{"formula": "Ti₄MoGe₃ (titanium molybdenum germanide)", "sg": "P6₃22", "xc": "r2SCAN", "computed bandgap energy [eV]": 0.00}
{"formula": "BaAu2F8", "sg": "I-4", "xc": "HSE06", "computed bandgap energy [eV]": 4.79}
{"formula": "OsSSb", "sg": "P2₁/c", "xc": "G0W0 with spin-orbit coupling", "computed bandgap energy [eV]": 1.53, "measured": "band gap = 1.2 eV (powder, 300 K, handbook value)"}
{"formula": "Be₂N₃P", "sg": "Cmc2₁", "xc": "a search for surface states (r2SCAN)", "computed in-gap extent of unoccupied surface states below the bulk CBM [eV]": 0.15, "computed extent of occupied surface states into the band gap [eV]": 0.18, "computed total in-gap energy width of surface states [eV]": 0.33}
{"formula": "Hf₂Zr₂Al₃ intermetallic", "sg": "P6/mmm", "xc": "r2SCAN", "remark": "−1.08 eV on another face", "energy of hydrogen adsorption with the regularized-restored SCAN (r²SCAN) functional [eV]": -1.302}
{"formula": "Sc₅O₇ (scandium oxide)", "sg": "C2/m", "case": "(311̄) surface", "xc": "r2SCAN+rVV10", "work function [eV]": 1.92}
{"formula": "beta-CdP2", "sg": "P43212", "case": "Cu on Cd's site", "xc": "the study of a defect (r2SCAN, against HSE06's band edges)", "ΔEf of the defect at midgap under optimal growth conditions for its formation [eV]": 0.35, "defect formation energy E_f (most stable site, EF at mid-gap, growth conditions favoring the defect) [eV]": 0.35}
{"formula": "Bi₂MgSnO₆ (bismuth magnesium tin oxide)", "sg": "R3", "xc": "r2SCAN", "ΔEf [eV per atom]": -1.79}
{"formula": "Ti₃Tc₂Zn intermetallic", "sg": "P4/mmm", "xc": "r2SCAN+rVV10", "B0 [GPa]": 172}
{"formula": "V₃Cr₃Si₂ (vanadium chromium silicide)", "sg": "R32", "xc": "r2SCAN", "modulus of elasticity in shear [GPa]": 151, "E [GPa]": 375}
{"formula": "Cs2BaP2O6", "sg": "R-3m", "xc": "r2SCAN+rVV10", "B0 [GPa]": 61}
{"formula": "Y3Mg2Pd3", "sg": "P63/mcm", "case": "(10-12) surface", "xc": "r2SCAN", "surface energy γ [J/m2]": 1.09}